| Compound | Space group | Case | Method | Remark | Result | experiment |
|---|---|---|---|---|---|---|
| Sc2CrAl3 | R-3m, #166 | - | r²SCAN+SOC | - | orbital moments (spins along c, Cr) -0.013 μB; orbital moments (spins along a, Cr) -0.011 μB | - |
| 1L-SnO on a W(111) electrode | - | - | r²SCAN+rVV10 | the sheet didn't stay whole | change of vacuum level on adding the sheet -0.308 eV | - |
| CaLa2SnO | P4/mmm, #123 | - | r²SCAN+rVV10 | metallic, and in good metals electrons carry most of the heat | bulk over shear modulus 2.02; longitudinal sound speed 4.37 km/s; transverse sound speed 2.39 km/s; mean sound speed 2.66 km/s; Debye temperature 272 K; minimum lattice thermal conductivity 0.60 W/(m K) | - |
| LiAuF6 | R-3, #148 | 197Au Mössbauer parameters | DFT-r2SCAN | - | quadrupole splitting (Au) 0.01 mm/s; field gradient Vzz (Au) 0.115 ×10²¹ V/m²; field gradient's asymmetry (Au) 0.00 | - |
| EuIrSi3 | I4mm, #107 | - | r²SCAN+U | - | Neel temperature 35 K; mean field temperature 38 K; Curie Weiss temperature -19 K; magnon bandwidth 3.5 meV; fastest magnon speed 2.6 km/s; slowest magnon speed 1.4 km/s | Néel temperature 51.8 K (for Eu, of the Eu moments, by heat capacity, on a polycrystal), Curie-Weiss temperature -17 K (for Eu, from the magnetic susceptibility, on a polycrystal) |
| RbClO4 | Pnma, #62 | hole transport | HSE06+SOC | The holes are so heavy that they may hop rather than move in bands, which the calculation assumes | highest power factor over relaxation time (600 K) 6.7 ×10¹⁰ W/(m K² s); highest power factor over relaxation time (900 K) 5.9 ×10¹⁰ W/(m K² s) | - |
| Zr3RhIrAuZn3 | P-6, #174 | - | DFT-r2SCAN | - | quadrupole coupling size (Au) 299 MHz; highest NQR line (Au) 149 MHz | - |
| BaIn2O4 | P2_1/m, #11 | Ba_In center, Wyckoff position 2e (0.35, 0.25, 0.87), at the chemical potential limit most favorable to the defect | r²SCAN with HSE06 band edges | - | formation energy with Fermi level in mid gap 1.80 eV | - |